Simulation summary

beta-NaFeO2-type zinc germanium dinitride | HSE06 | smallest vertical energy difference, up to 5 eV, between the electron band and the next band near the conduction band edge in HSE06 2.48 eV
TiP-type hafnium monophosphide | r2SCAN | incompressibility 153 GPa
La6O18ScY5 [P2_1/c, no. 14] | r2SCAN | average volume per atom 15.0 A^3/atom
CaF2SiZr(11-20) slab [P3m1, no. 156] | r2SCAN | ionization energy 4.76 eV
AcCd2Zn2 [I4/mmm, no. 139] | r2SCAN | E_f -0.33 eV atom⁻¹
rock-salt scandium(II) oxide | phonons alone in PBEsol, at 300 K | electron MFP at 300 K 2.9 nm
TlF (thallous fluoride) [P-3m1, no. 164] | HSE06 with spin-orbit coupling where it matters, averaged at 300 K, over all directions | HSE06 mean hole effective mass m_h* 2.76 m_e
Bi2O5Te [Cm, no. 8] | HSE06 with spin-orbit coupling | fraction of the CBM spin texture along a single axis (HSE06) 58 % | CBM spin splitting (HSE06) 55 meV | E_g (HSE06+SOC) 2.74 eV | HSE06 VB-edge uniaxial spin fraction 86 % | HSE06 spin-splitting energy ΔE at the VBM 4 meV | coefficient of the k-linear term in the valence-band-edge spin splitting calculated with HSE06 0.09 eV Å [expt.: Bi2O5Te (Aem2): band gap 3.21 eV]